Mn3Co3Pt2 intermetallic (P-4m2)
functional: DFT (PBE)
cell parameter a: 3.693 Å
unit-cell parameter c: 7.628 Å
D_calc: 11.68 g/cm^3
average nearest-neighbor distance ⟨dNN⟩: 2.603 Å
shortest center-to-vertex distance in the Co coordination polyhedron: 2.599 Å
d_max from Co to its first coordination shell: 2.706 Å

ZrTi2MoN4 (zirconium titanium molybdenum nitride) (R3m)
functional: DFT (PBEsol)
cell parameter a: 3.049 Å
unit-cell parameter c: 29.95 Å
D_calc: 7.001 g/cm^3
average nearest-neighbor distance ⟨dNN⟩: 2.137 Å
shortest center-to-vertex distance in the N coordination polyhedron: 2.102 Å
d_max from N to its first coordination shell: 2.235 Å

rock salt germanium telluride, under 2 GPa
functional: DFT (PBEsol)
cell parameter a: 5.832 Å
D_calc: 6.705 g/cm^3
average nearest-neighbor distance ⟨dNN⟩: 2.916 Å
average Te-site bond length (6 nearest neighbors): 2.916 Å
observed: GeTe (halite, Fm-3m) at ambient pressure: density = 6.14 g/cm³; GeTe (β, rock-salt, Fm-3m) at ambient pressure: a = 6.01 Å (high-temperature phase, stable above 630-700 K)

ordered In0.6Ga0.4P0.4As0.6 (R3m)
functional: r2SCAN meta-GGA
cell parameter a: 4.134 Å
unit-cell parameter c: 50.90 Å
D_calc: 5.095 g/cm^3
average nearest-neighbor distance ⟨dNN⟩: 2.497 Å
shortest center-to-vertex distance in the Ga coordination polyhedron: 2.444 Å
d_max from Ga to its first coordination shell: 2.509 Å

In6Se7 (indium selenide) (P2_1/m)
functional: DFT (PBEsol)
cell parameter a: 9.382 Å
b-axis length: 4.060 Å
unit-cell parameter c: 17.43 Å
D_calc: 6.316 g/cm^3
average nearest-neighbor distance ⟨dNN⟩: 2.717 Å
lattice parameter β (conventional cell): 100.5 degrees
observed: a = 9.433, b = 4.068 Å (300 K, powder X-ray diffraction, on the paper's own axes)

Li2Co3NbO8 (R-3m)
functional: DFT (PBE)
cell parameter a: 5.836 Å
unit-cell parameter c: 14.03 Å
D_calc: 4.956 g/cm^3
average nearest-neighbor distance ⟨dNN⟩: 1.931 Å
shortest center-to-vertex distance in the Co coordination polyhedron: 1.931 Å
d_max from Co to its first coordination shell: 1.949 Å

Au3Ag2Sn (C2/m), -2.4% biaxial strain in the (001) plane
functional: DFT (PBEsol)
cell parameter a: 8.778 Å
b-axis length: 4.756 Å
unit-cell parameter c: 5.789 Å
D_calc: 14.68 g/cm^3
average nearest-neighbor distance ⟨dNN⟩: 2.782 Å
shortest center-to-vertex distance in the Au coordination polyhedron: 2.778 Å

HfPtSe4 (hafnium platinum selenide) (C2/m), +1.2% (100) biaxial strain
functional: PBE+D3(BJ)
cell parameter a: 13.10 Å
b-axis length: 3.759 Å
unit-cell parameter c: 6.201 Å
D_calc: 8.302 g/cm^3
average nearest-neighbor distance ⟨dNN⟩: 2.580 Å
shortest center-to-vertex distance in the Se coordination polyhedron: 2.559 Å

CrTi2HfN4 (chromium titanium hafnium nitride) (P2/m)
functional: DFT-LDA
cell parameter a: 5.109 Å
b-axis length: 3.017 Å
unit-cell parameter c: 5.185 Å
D_calc: 8.439 g/cm^3
average nearest-neighbor distance ⟨dNN⟩: 2.087 Å
lattice parameter β (conventional cell): 109.8 degrees

BaYbPBr (R3m)
functional: DFT (PBE)
cell parameter a: 4.445 Å
unit-cell parameter c: 22.55 Å
D_calc: 5.441 g/cm^3
average nearest-neighbor distance ⟨dNN⟩: 3.038 Å
shortest center-to-vertex distance in the Yb coordination polyhedron: 2.899 Å
d_max from Yb to its first coordination shell: 3.230 Å

Ga3AsSb2 (P3m1)
functional: DFT (PBE)
cell parameter a: 4.292 Å
unit-cell parameter c: 10.51 Å
D_calc: 5.228 g/cm^3
average nearest-neighbor distance ⟨dNN⟩: 2.588 Å

molybdenum borocarbide (I-4m2)
functional: DFT (PBEsol)
cell parameter a: 3.100 Å
unit-cell parameter c: 16.42 Å
D_calc: 9.043 g/cm^3
average nearest-neighbor distance ⟨dNN⟩: 2.073 Å
shortest center-to-vertex distance in the Mo coordination polyhedron: 2.282 Å
d_max from Mo to its first coordination shell: 2.446 Å
observed: Mo2BC (Cmcm): density = 8.74 g/cm³ (from unit cell)

In4SiO8 (C2/m), under 1.5 GPa
functional: r2SCAN meta-GGA
cell parameter a: 13.01 Å
b-axis length: 3.170 Å
unit-cell parameter c: 10.05 Å
D_calc: 6.182 g/cm^3
average nearest-neighbor distance ⟨dNN⟩: 1.961 Å

Si8C5Ge3 (Cm), uniaxial strain ε = +2.4% along [001]
functional: r2SCAN meta-GGA
cell parameter a: 22.85 Å
b-axis length: 3.294 Å
unit-cell parameter c: 6.096 Å
D_calc: 3.768 g/cm^3
average nearest-neighbor distance ⟨dNN⟩: 1.992 Å
shortest center-to-vertex distance in the Ge coordination polyhedron: 2.260 Å

Na4Cr5O12 (sodium chromium oxide) (P-3)
functional: PBE+U
cell parameter a: 5.300 Å
unit-cell parameter c: 9.430 Å

SnGe5Si2 (P3m1), -1% uniaxial strain along [0001]
functional: r2SCAN meta-GGA
cell parameter a: 4.042 Å
unit-cell parameter c: 13.18 Å
D_calc: 4.790 g/cm^3
average nearest-neighbor distance ⟨dNN⟩: 2.439 Å
shortest center-to-vertex distance in the Sn coordination polyhedron: 2.546 Å
d_max from Sn to its first coordination shell: 2.616 Å